Calculated properties

PBEsol+DMFT gives Cr substituting for Fe (next to 8 Fe) in Fe3Ge in Fm-3m (1 in 24) a largest screened d-shell local moment in the paramagnetic phase of 2.403 Bohr magnetons and a largest instantaneous d-shell magnetic moment of 2.895 Bohr magnetons.
PBEsol predicts that a tin atom occupying a phosphorus lattice site (site 6 of 6) in In4Ga3P6As in Imm2 (on 1 of 12 sublattice sites) has a substitution energy E_sub of 1.52 eV.
LDA predicts that a (110)-oriented YZn4Ga2 surface in Cmmm (d_slab = 7.7 Å) (remark: doubtful: it includes the strain energy of another functional's geometry) has a surface energy per unit area of 1.58 J/m^2.
MACE-MPA-0 (machine-learned potential) predicts that Ti4FeZn in P4/mmm has a formation energy per atom of -0.20 eV/atom.
HSE06 gives a neutral arsenic vacancy in BaMg2As2 in I4/mmm (45 atoms/cell) (remark: doubtful: the k-mesh, or the interpolation on it, may be too coarse) a calculated largest gap near EF of 1.022 eV.
HSE12s gives HfZr2AlC in Cmc2_1 a calculated band gap of 0.00 eV.
HISS gives CuBO2 in I-42d a calculated band gap of 3.95 eV.
PBEsol gives a (11-20)-oriented Sc3O surface in P6_322 (d_slab = 8.4 Å) a DOS near EF (about ±0.2 eV) of 1.246 states/eV per atom.
HSE06 gives a neutral manganese vacancy (site 2 of 2) in Na2MnSiSe4 in P-4 (supercell size: 32 atoms, reference: pure elements) (remark: doubtful: it includes the strain energy of another functional's geometry) a defect formation enthalpy ΔHf of 4.00 eV.
non-SCC DFTB (tight binding) gives a (110)-oriented disilicon carbide surface in I4_1/amd (d_slab = 5.7 Å) a surface energy per unit area of 1.91 J/m^2.
PBEsol gives a (110)-oriented TaNbMoMn surface in F-43m (d_slab = 6.6 Å) a work function φ of 4.73 eV.
optB88-vdW gives a neutral copper vacancy in Sc5Cu2 in C2/c (Sc-rich limit, 28-atom supercell) (remark: doubtful: it includes the strain energy of another functional's geometry) a defect formation enthalpy ΔHf of 0.87 eV.
HSE06 gives the (110) surface of ZnSiSb2 in I-42d (8.5 Å film) a calculated minimum direct energy gap of 0.964 eV.
MS-PBEl predicts that a (11-20)-oriented Mg2Cd3S4Se surface in R3m (d_slab = 8.2 Å) has an ionization energy of 6.02 eV.
LDA gives CsAuC2 in P4/mmm (remark: doubtful: it includes the strain energy of another functional's geometry) a formation energy per atom of 0.32 eV/atom.
LDA gives a rubidium atom occupying a strontium lattice site (site 2 of 3) in Sr3Mn2FeO9 in P3m1 (on 1 of 9 sublattice sites) (remark: doubtful: it includes the strain energy of another functional's geometry) a substitution energy E_sub of 4.79 eV.
LDA gives MnGa4 in R-3m a DOS near EF (about ±0.4 eV) of 0.461 states/eV per atom and a maximum local spin moment of 0.849 Bohr magnetons. In the lab, MnGa4 (Im-3m) shows an ordered moment of 0.8 μB (for Mn, at 1.5 K, by neutron powder diffraction, on a polycrystal).
r²SCAN predicts that a (110)-oriented Ru4IrNiAl4 surface in P4mm (d_slab = 4.1 Å) has a work function φ of 4.79 eV.
GFN1-xTB (tight binding) gives SnCSi8 in Cm a bulk modulus B0 of 90 GPa.
HSE06 predicts that Ti8Fe3CoIn4 in P1 (remark: doubtful: it includes the strain energy of another functional's geometry) has a formation energy per atom of 0.01 eV/atom.
LDA predicts that a neutral tin vacancy in SnGeTe3 in P-31m (supercell size: 30 atoms, reference: pure elements) has a defect formation enthalpy ΔHf of 1.73 eV.
PBEsol predicts that a (11-20)-oriented LaNi2In surface in R-3m (d_slab = 11.1 Å) has a work function φ of 3.70 eV.
HSE06 predicts that a (10-10)-oriented barium iridate surface in P6_3mc (d_slab = 4.9 Å) has a DOS near EF (about ±0.2 eV) of 0.283 states/eV per atom.
HSE06 gives Ac4Cu3AgO4SeS3 in Cm a calculated band gap of 2.46 eV.